Calculated properties

[PET-OMat-S (machine-learned potential)] Cu2CdSiSTe3 [Cm, monoclinic]: average volume per atom = 26 A^3/atom
[rVV10] 1T-tantalum(IV) sulfide [P-3m1, trigonal], +3.6% [11-20] uniaxial strain: average volume per atom = 20 A^3/atom; vs observed: unstrained TaS2 (Fmm2): volume 35.06 Å³/atom (diffraction)